DFT results

formula & symmetry & system & theory & remark & result & measured \\
\hline
Li₂GeO₃ (lithium metagermanate) & Cmc2₁, no. 36 & - & mBJ & - & calculated smallest direct gap 6.122 eV & optical gap = 6.0 eV \\
Fe5 Ni1 & P4/mmm, no. 123 & uniaxially strained by +3% along [001] & r²SCAN & not the ground state & volume 11.9 Å³ per atom & - \\
O2 Sb2 Se1 & I4/mmm, no. 139 & - & N12 & - & formation energy -0.89 eV per atom & - \\
In2PSb & I-42d & - & TASK & - & electron effective mass 0.06 electron masses & - \\
Cu2 Ge1 Mg1 Te4 & I4̄2m, no. 121 & (001) in-plane biaxial strain of +4.5%, no out-of-plane cell relaxation & MACE-MPA-0 (machine-learned potential) & - & energy relative to the unstrained cell 32.69 meV/atom; mean in-plane stress, positive in tension 3.608 GPa & - \\
Br6 Mn1 Na2 Sn1 & R3, no. 146 & - & r²SCAN & without LO-TO splitting & highest zone-center phonon 166 cm⁻¹ & - \\
Y3GaC & Pm-3m & - & r²SCAN & - & formation energy -0.66 eV per atom & - \\
Ag1 Al4 Ni1 & P4/mmm, no. 123 & - & r²SCAN & without LO-TO splitting & highest zone-center phonon 325 cm⁻¹ & - \\
La2AgAuIn2Ga4 & C2 & +0.8% biaxial strain in the (001) plane & r²SCAN & - & longest distance from Au to its first shell of neighbours 2.718 Å; strain normal to the (001) plane -0.636 % & - \\
ordered Mg₀.₂Zn₀.₈S₀.₆Te₀.₄ & Imm2, no. 44 & uniaxially strained by +1% along [100] & HSE & - & calculated smallest direct gap 2.156 eV & - \\
Cu2 La1 O4 Y1 & P3̄m1, no. 164 & - & SevenNet-0 (machine-learned potential) & - & volume 17.1 Å³ per atom & - \\
ordered CuGa₀.₅Al₀.₅SeS & P1, no. 1 & - & WC & - & formation energy -0.62 eV per atom & - \\
Sr2ScSbO6 & C2/m & - & r²SCAN & doubtful & hole mass (harmonic mean over directions) 1.942 m_e & - \\
beta-gold monoselenide & - & uniaxially strained by +1% along [001] & r²SCAN+D3(BJ) & - & lattice constant a 8.288 Å; lattice constant b 3.681 Å; lattice constant c 6.418 Å; density 9.729 g/cm³; mean distance to the nearest neighbour 2.447 Å; shortest distance from Se to its first shell of neighbours 2.430 Å & AuSe (C2/m): a = 8.363 Å (powder X-ray diffraction, on the paper's own axes) \\
Al1 Pt1 Zn2 & Pmmn, no. 59 & - & r²SCAN & - & phonon-limited resistivity at 300 K 11.4 μΩ cm & - \\
PbCd2Se2S & Cm & - & r²SCAN & - & static dielectric constant 11.0 & - \\
LiNiO₂ (lithium nickel oxide) & P2₁/c, no. 14 & - & HSE & - & magnetic moment 0.25 μB per atom & - \\
Sc2PbSnO6 & R3 & +1% biaxial strain in the (0001) plane & SG4 & - & volume 13.1 Å³ per atom & - \\
Ge1 Mo1 Nb1 Si1 & Pmm2, no. 25 & - & HSE & - & volume 15.8 Å³ per atom & - \\
rhombohedral boron nitride & - & uniaxial [112̄0] strain of +2%, laterally clamped & r²SCAN+rVV10 & - & energy relative to the unstrained cell 9.657 meV/atom; uniaxial stress, positive in tension 17.76 GPa & - \\
Ni₂B (dinickel boride) & I4/mcm, no. 140 & uniaxially strained by +1.2% along [001] & GGA-PBEsol & without LO-TO splitting & highest zone-center phonon 500 cm⁻¹ & - \\
Ag2 Br6 Pb1 Sn1 & Cm, no. 8 & - & r²SCAN & without LO-TO splitting & highest zone-center phonon 155 cm⁻¹ & - \\
ordered Cd₀.₅Hg₀.₅S₀.₂₅Se₀.₂₅Te₀.₅ & Amm2, no. 38 & - & r²SCAN & - & mean distance from Cd to its 4 nearest neighbours 2.723 Å & - \\
LaCoGe & P4/nmm & - & GGA-PBEsol & doubtful: it relaxed to a cell whose proportions differ from the given one's by over 8% & magnetic moment 0.12 μB per atom & - \\